Calculated properties

* TiSiC2 (P63mc): LDA formation energy from the elements -0.09 eV atom⁻¹
* Sn2GeSiSe8 (Pmmm): r²SCAN formation energy from the elements -0.08 eV atom⁻¹
* Ba2TiRuO6 (Fm-3m), starting from the Fm-3m structure: SevenNet-l3i5 (machine-learned potential) formation energy from the elements -2.42 eV atom⁻¹
* ordered In0.75Ga0.25N (Cm): MACE-MPA-0 (machine-learned potential) formation energy from the elements -0.07 eV atom⁻¹
* InSr2VO6 (P4/mmm): PBEsol formation energy from the elements -2.53 eV atom⁻¹
* LaNbO4 (P-4m2): PBEsol formation energy from the elements -2.90 eV atom⁻¹
* TaRuCN (P3m1): SevenNet-0 (machine-learned potential) (remark: doubtful: it relaxed to a cell whose proportions differ from the given one's by over 8%) formation energy from the elements -0.19 eV atom⁻¹
* PbSnAs2 (R3m): PET-OMAD-S (machine-learned potential) (remark: doubtful: it includes the strain energy of another functional's geometry) formation energy from the elements 0.06 eV atom⁻¹
* ordered CsCl0.75Br0.25 (Pmmm): MACE-MPA-0 (machine-learned potential) formation energy from the elements -1.98 eV atom⁻¹
* LaYAl2O6 (Imm2): PBE formation energy from the elements -3.30 eV atom⁻¹
* Cu2CdZnO4 (P4/mmm): PBEsol formation energy from the elements -0.75 eV atom⁻¹
* SrHfMo2P6 (Pma2): PBEsol formation energy from the elements -0.70 eV atom⁻¹
* BaSrZr2O6 (Cmmm): PBEsol formation energy from the elements -3.36 eV atom⁻¹
* TaNb6P7 (R-3m): vdW-DF-C09 (remark: doubtful: it includes the strain energy of another functional's geometry) formation energy from the elements -0.66 eV atom⁻¹
* VMoS2Se2 (P3m1): PBE (remark: doubtful: it includes the strain energy of another functional's geometry) formation energy from the elements -0.77 eV atom⁻¹
* ordered Mg0.5Zn0.5O (P3m1): vdW-DF2 (remark: doubtful: it includes the strain energy of another functional's geometry) formation energy from the elements -2.38 eV atom⁻¹
* Sr2ZrSnO6 (P4mm): PBEsol formation energy from the elements -2.83 eV atom⁻¹
* Zr2HfN3 (Immm): TPSS (remark: doubtful: it includes the strain energy of another functional's geometry) formation energy from the elements -1.86 eV atom⁻¹
* ordered Ga0.25Al0.75N (Cm), Cm ordering, 46% unlike pairs: r²SCAN formation energy from the elements -1.44 eV atom⁻¹
* SrCaMn2O5 (Pmmm): PBE (remark: doubtful: it includes the strain energy of another functional's geometry) formation energy from the elements -2.26 eV atom⁻¹
* ordered Ta0.25Nb0.75N (R-3m): PBE (remark: doubtful: it includes the strain energy of another functional's geometry) formation energy from the elements -1.03 eV atom⁻¹
* TaAs (I41md): r²SCAN formation energy from the elements -0.63 eV atom⁻¹
* NaBiS2 (P4/mmm): PW91 formation energy from the elements -0.68 eV atom⁻¹
* Sc2In3GaN6 (Cm): PBEsol formation energy from the elements -0.59 eV atom⁻¹
* Pt2CoNi (I-4m2): PET-OMat-S (machine-learned potential) formation energy from the elements -0.07 eV atom⁻¹
* PtAg (P-6m2): PBEsol formation energy from the elements -0.04 eV atom⁻¹
* CePdBi (F-43m): PBE formation energy from the elements -0.83 eV atom⁻¹
* AlPO4 (Pnma): r²SCAN formation energy from the elements -2.86 eV atom⁻¹ [experimental value: AlPO4 (P3221): formation enthalpy = -1734 kJ/mol, or -2.995 eV/atom (298.15 K, HF solution calorimetry of Juza et al.)]
* GaAlO3 (R3): PBEsol formation energy from the elements -2.54 eV atom⁻¹
* CdZn3Sn2O8 (Imm2): MACE-MPA-0 (machine-learned potential) formation energy from the elements -1.61 eV atom⁻¹
* ordered Si0.5Sn0.5 (P63mc): optB88-vdW formation energy from the elements 0.17 eV atom⁻¹
* PbSn2C3 (P3m1): PET-OMat-S (machine-learned potential) formation energy from the elements 0.98 eV atom⁻¹